According to r2SCAN+U, Ba3FeO5 [Fmmm] has a volume per atom of 17.3 Å³/atom.
According to r2SCAN+rVV10, C9H6AuClN3PS3 [P-1] has a volume per atom of 13.7 Å³/atom. In the lab, it shows a volume of 14.09 Å³/atom (100 K, diffraction).
At the r2SCAN+rVV10 level, Br7In4 [R-3m] shows a volume per atom of 34.2 Å³/atom. In experiments on it, the volume is 35.09 Å³/atom (diffraction).
According to DFT-r2SCAN, Mn3Mo3N [Fd-3m] has a volume per atom of 12.8 Å³/atom.
According to r2SCAN+U+rVV10, Br4CoCs2 [P21/m] has a volume per atom of 37.0 Å³/atom.
According to r2SCAN+U+rVV10, K3Mn2SnBr9 [P-3m1] has a volume per atom of 32.5 Å³/atom.
According to r2SCAN+rVV10, (C4H4N2)(C4H4O4) [P-1] has a volume per atom of 9.2 Å³/atom. When (C4H4N2)(C4H4O4) (P-1) is measured, the volume is 9.76 Å³/atom (120 K, diffraction).
According to r2SCAN+rVV10, CrHf2Na2Te6 [C2/m] has a volume per atom of 29.5 Å³/atom.